## LaYAl2O6 in I-42m
DFT-PBE results
theoretical density: 5.838 g/cm3
mean nearest-neighbor separation: 2.012 Å
unit cell dimension a: 5.317 Å
lattice parameter c: 7.601 Å
avg. NN distance at the Y site (4 neighbors): 2.350 Å

## LuYSc2O6 in P4/mmm
DFT-PBEsol results
CBM effective mass: 0.52 m₀

## forsterite (Mg2SiO4) in Pnma, +1.6% uniaxial strain parallel to [100]
SevenNet-0 (machine-learned potential) results
volume: 10.8 Å³/atom
experimental value: unstrained Mg2SiO4 (Pnma): volume 10.37 Å³/atom (298 K, diffraction)

## LiHfZr2 in Pmm2
CHGNet 0.3.0 (machine-learned potential) results
volume: 21.7 Å³/atom

## NbSiC2 in R3m, +5.4% shear strain between [11-20] and [1-100]
DFT-PBEsol results
calculated band gap: 0.00 eV

## Zn5Se4Te in I-4m2, (100) in-plane biaxial strain of +1%
PBE+D3(BJ) results
strain energy per atom: 1.697 meV per atom
mean in-plane stress σ∥ (positive = tensile): 1.109 GPa

## CdHgTe2 in P4/mmm
r2SCAN+rVV10 results
bulk modulus B: 57 GPa

## CaSnPbCl6 in P312
HSE06@PBE results
calculated band gap: 3.74 eV

## Sn2GeSi in P3m1
WC results
ΔEf: 0.09 eV atom⁻¹

## YGaO3 in R-3c
DFT (LDA) results
mh* (harmonic average over directions): 1.145 m₀

## RuCuTi2 in P4/mmm
TPSS results
calculated band gap: 0.00 eV

## GaIn6As5Sb2 in R3m
PET-MAD-S 1.6 (machine-learned potential) results
remark: without LO-TO splitting
highest Γ-point phonon frequency: 229 1/cm

## PbSnSSe in R3m
DFT-PBEsol results
unit cell dimension a: 4.188 Å
lattice parameter c: 20.52 Å
theoretical density: 6.984 g/cm3
mean nearest-neighbor separation: 2.925 Å

## CsCl-type HfRu
PET-MAD-S 1.6 (machine-learned potential) results
ΔEf: -0.88 eV atom⁻¹
experimental value: formation enthalpy -183.6 kJ/mol (calorimetry)

## Pb2BiTaO6 in P4/mmm
DFT-PBE results
ΔEf: -1.47 eV atom⁻¹

## Pd2GeSi in Pmn21, ε = +1.5% along [001], all other strain components zero
SevenNet-0 (machine-learned potential) results
strain energy per atom: 2.055 meV per atom
axial stress under uniaxial loading (tensile positive): 2.747 GPa

## Hg2SSe in Cm
PET-OMAD-S (machine-learned potential) results
lowest q = 0 optical phonon frequency ν_opt (minus sign if imaginary): 15.28 1/cm

## Pb2CGe in Pmn21
DFT-r2SCAN results
ΔEf: 0.89 eV atom⁻¹

## Ga2AlN3 in P3m1, +4.5% shear strain between [1-100] and [0001]
DFT-PBE results
CBM effective mass: 0.19 m₀

## NaScF4 in P-6, (11-20) in-plane biaxial strain of +2%, no out-of-plane cell relaxation
DFT-r2SCAN results
calculated band gap: 6.50 eV

## Ba2ZrTe4 in I4/mmm
DFT-PBE results
ΔEf: -1.30 eV atom⁻¹

## GaP in P63mc, on the lattice of InP
PET-MAD-S 1.6+D3(BJ) (machine-learned potential) results
lowest q = 0 optical phonon frequency ν_opt (minus sign if imaginary): 87.75 1/cm

## In3AlO6 in R3
DFT-r2SCAN results
remark: doubtful: it includes the strain energy of another functional's geometry
ΔEf: -2.19 eV atom⁻¹

## Al3NPAs in Imm2
DFT-PBEsol results
calculated direct gap Eg,dir: 0.420 eV